[HSE06] PdY₂Ge (No. 38), (010)-oriented surface, slab thickness = 5.8 Å: theoretical VBM–CBM gap = 0.0 eV
[r2SCAN] CoFe₂ (No. 139), (110)-oriented surface, slab thickness = 7.9 Å: theoretical VBM–CBM gap = 0.0 eV
[r2SCAN+SOC] Nb₈Ge (No. 69), neutral Nb vacancy (VNb) (next to 2 Ge and 12 Nb), Ge-rich limit, 36-atom supercell (remark: doubtful: it includes the strain energy of another functional's geometry): energy of formation = 2.1 eV
[optB88-vdW] GaCuY₂ (No. 225), (110)-oriented surface, slab thickness = 4.9 Å (remark: doubtful): WF = 3.6 eV
[BLYP] CuAgLa₂ (No. 31), (100)-oriented surface, slab thickness = 7.0 Å (remark: doubtful: it includes the strain energy of another functional's geometry): specific surface energy = 0.8 J/m^2
[PET-OMat-S (machine-learned potential)] Ba3Ir4In4 (I-42m), neutral Ba vacancy, 33-atom cell, from the pure elements: energy of formation = 2.1 eV
[PBEsol] IrRu₃ (No. 59), (100)-oriented surface, slab thickness = 6.4 Å: WF = 5.3 eV
[HSE06] SnKH (No. 40): theoretical lowest direct band-gap energy E_dir = 0.962 eV
[PBEsol] TaV2Mn3 (P4/mmm): ΔHf = -0.3 eV per atom
[r2SCAN] Ga₄Ir₄Sr₃ (No. 121), Si substituting for Ga (SiGa), 1 out of 12: lattice constant a = 7.734 Å, length of lattice vector c = 7.736 Å, average bond length at the dopant site (4 nearest neighbors) = 2.405 Å, atomic volume change ΔΩ/Ω0 = -0.631 %
[PBEsol] CsRbCd2P2 (P-3m1), neutral Cs-on-Rb antisite, 24-atom cell, from the pure elements: energy of formation = 0.0 eV
[HSE06] LiCl (No. 194): theoretical largest spacing between adjacent energy levels near the Fermi level = 7.827 eV, theoretical highest occupied to lowest unoccupied eigenvalue gap = 7.827 eV; vs measured: LiCl (Fm-3m): optical gap = 8.6 eV (lowest absorption peak)
[PBEsol] BiInRb₂Br₅Cl (No. 1): ΔHf = -1.3 eV per atom
[PBEsol] IrCeSb (No. 62), (010)-oriented surface, slab thickness = 9.1 Å: specific surface energy = 1.2 J/m^2
[PET-OMAD-S (machine-learned potential)] Ca2Pt4Zn3Sn (P-4m2), Al substituting for Zn (5-fold site), 1 in 12: substitutional energy = -1.1 eV
[PET-OMat-S+D3(BJ) (machine-learned potential)] KAs₄O₆Br (No. 191), neutral As vacancy (VAs), vs. pure elements, 36 atoms/cell: energy of formation = 6.1 eV
[OFR2] Rb₃OI (No. 221): theoretical largest spacing between adjacent energy levels near the Fermi level = 0.667 eV, theoretical highest occupied to lowest unoccupied eigenvalue gap = 0.667 eV
[HSE06] InAlBP3 (P3m1), (11-20) surface, 9.3 Å film: ionization potential (IP) = 5.5 eV
[HSEsol] Zr₂SSe₃ (No. 31): theoretical lowest direct band-gap energy E_dir = 1.179 eV
[HSE06] LaCaBa (No. 129), (100)-oriented surface, slab thickness = 7.8 Å: near-Fermi-level density of states (DOS, window half-width ≈ 0.2 eV) = 1.240 states/eV per atom
[LDA] Al₂InP₃ (No. 9), S substituting for P (SP) (site 3 of 3), 1 out of 24 (remark: doubtful: it includes the strain energy of another functional's geometry): substitutional energy = -0.1 eV
[PBEsol] Gd2BiO2 (I4/mmm): net magnetic moment μ = 2.8 μB per atom
[PBEsol] NbNiO₄ (No. 109), (110)-oriented surface, slab thickness = 9.3 Å: mean distance to the closest neighbouring atom = 1.878 Å, z_max − z_min of the slab's atomic positions = 8.869 Å, minimum distance between any two atoms = 1.840 Å
[r2SCAN+SOC] AuSc₅Mg₄ (No. 123), neutral Sc vacancy (VSc) (site 1 of 3), vs. pure elements, 40 atoms/cell: energy of formation = 1.7 eV